rhombohedral InSbNi2O6 (No. 146), point defect Sb_In⁰, 40-atom cell / DFT-PBE (remark: not the ground state) / total spin magnetic moment of the cell 16 Bohr magnetons / largest local magnetic moment (spin contribution) 1.573 Bohr magnetons
TaNbN (P3m1), (11-20) surface, 6.2 Å film / AM05 / electron work function 3.05 eV
orthorhombic ordered In0.5Al0.5As0.5Sb0.5 (No. 25), point defect Sb_Al⁰, 32-atom cell, from the pure elements / PET-OMat-S+D3(BJ) (machine-learned potential) / ΔEf 1.53 eV
tetragonal ordered Ge0.5Si0.5O2 (No. 109), (110) surface, 8.6 Å film / HSE06@PBE / valence band maximum below the vacuum level 9.84 eV
orthorhombic ordered AlP0.25As0.75 (No. 25) / DFT-PBEsol / ΔHf -0.48 eV atom⁻¹
orthorhombic MgAl2 (No. 63), point defect V_Mg⁰, 36-atom cell / DFT-PBE / mean outward NN displacement Δr around the defect -0.064 Å / largest host-atom relaxation distance 0.199 Å
tetragonal Rb2SnBrCl5 (No. 107) / DFT-PBE / CBM effective mass 0.54 m0
monoclinic ordered Mg0.375Zn0.25Cd0.375S (No. 6) / DFT (LDA) / CBM effective mass 0.18 m0
trigonal TaSi4C5 (No. 156), point defect V_C⁰ (site 1 of 5), 40-atom cell / DFT-PBEsol / density of states N(E) averaged over approximately EF ± 0.4 eV 0.180 states/eV per atom
Ba2SrTi3O9 (Cm), Ta substituting for Ti (site 3 of 3), 1 in 6 / DFT-PBE / substitution energy 0.47 eV
RhCo (R-3m), (10-10) surface, 6.1 Å film / PET-OMat-S (machine-learned potential) / γ_surf 2.24 J/m^2
MgCd3S4 (P21/m), Te substituting for S (next to 6 Cd), 1 in 16 / DFT-PBEsol / substitution energy 1.16 eV
monoclinic ordered Ga1.5Al0.5NP (No. 8), point defect C_N (next to 4 Ga), 1 in 8 / PBE+D3 / calculated widest gap in the density of states around EF 0.303 eV / calculated energy separation between the highest filled and lowest empty states 0.000 eV
monoclinic ordered Ta0.5Nb0.5P2 (No. 8), point defect N_i⁰, 36-atom cell, from the pure elements / DFT-PBEsol / ΔEf 1.84 eV
WN (P63mc), (10-10) surface, 5.0 Å film / DFT-PBEsol (remark: doubtful: the cells may differ in a second way, such as a distortion that only some of them made, so their differences needn't come from the stated change) / electron work function 5.02 eV [experiment: WN (phase not stated): work function = 5 eV (capacitor top electrode material)]
tetragonal ZrCuSi2 (No. 129), (100) surface, 7.4 Å film / DFT-PBEsol / γ_surf 2.13 J/m^2
HfSSe, nanosheet / DFT-PBE / lattice parameter a 3.709 Å / nearest-neighbor distance averaged over all atoms 2.600 Å / vertical distance between the top and bottom atoms 3.023 Å / average distance from Se to its 3 nearest neighbors 2.690 Å
trigonal YAlN2 (No. 156), (11-20) surface, 3.5 Å film / PET-MAD-S 1.6+D3(BJ) (machine-learned potential) / γ_surf 1.15 J/m^2
TiW (Cmmm) / DFT-PBE / density of states N(E) averaged over approximately EF ± 0.2 eV 1.339 states/eV per atom / average Fermi velocity 4.236 10⁵ m/s
monoclinic ordered CdS0.25Se0.5Te0.25 (No. 6), point defect As_Se (site 2 of 2), under +2.25% of biaxial strain in the (010) plane ({11-20} on the underlying hexagonal axes), 25% As / DFT-PBEsol / lattice parameter a 7.214 Å / b 4.137 Å / unit-cell parameter c 7.662 Å / ⟨dNN⟩ (dopant site, 4-fold coordination) 2.580 Å / volumetric strain based on volume per atom -2.197 %
chalcopyrite-type ZnSnP2 / DFT (LDA) / lattice parameter a 5.571 Å / unit-cell parameter c 11.15 Å [experiment: a = 5.651 Å]
monoclinic CoPtNi2Si4 (No. 11), (100) surface, 7.7 Å film / SevenNet-0 (machine-learned potential) / γ_surf 1.02 J/m^2
alpha-quartz SiO2 / HSE06@PBE / calculated widest gap in the density of states around EF 7.705 eV / calculated energy separation between the highest filled and lowest empty states 7.705 eV [experiment: band gap = 9.0 eV (quartz, approximate)]
orthorhombic ordered Zr0.5Ti0.5GeSi (No. 22), (110) surface, 8.8 Å film / DFT-PBEsol / density of states N(E) averaged over approximately EF ± 0.2 eV 0.614 states/eV per atom
rhombohedral GaAlO3 (No. 148), (11-20) surface, 9.8 Å film / HSE06@PBE / calculated band-gap energy 4.07 eV [experiment: GaAlO3 (alloy, R-3c): band gap = 6.45 eV (film, XPS energy-loss onset)]
trigonal TiPt2Se6 (No. 164), point defect V_Ti⁰, 36-atom cell, from the pure elements / PET-OMat-S (machine-learned potential) (remark: doubtful: it includes the strain energy of another functional's geometry) / ΔEf 4.63 eV
bcc W / WC / density of states N(E) averaged over approximately EF ± 0.4 eV 0.493 states/eV per atom
GeTiO4 (P312) / LDA+U / CBM effective mass 2.10 m0
cubic Cs2PtH6 (No. 225), (110) surface, 9.4 Å film / PET-OMat-S (machine-learned potential) / γ_surf 0.15 J/m^2
wurtzite InP (No. 186), (10-10) surface, 7.1 Å film / DFT-PBE / valence band maximum below the vacuum level 5.09 eV [experiment: InP (F-43m): ionisation energy = 5.7 eV (photoemission threshold)]
trigonal ordered Mg0.125Zn0.875O (No. 156), point defect V_Zn⁰ (site 4 of 7), 48-atom cell / DFT-PBE / mean outward NN displacement Δr around the defect 0.248 Å / largest host-atom relaxation distance 0.252 Å
monoclinic KAgSiO3 (No. 15), (001) surface, 7.5 Å film / PBE0@PBE / calculated minimum direct energy gap 4.689 eV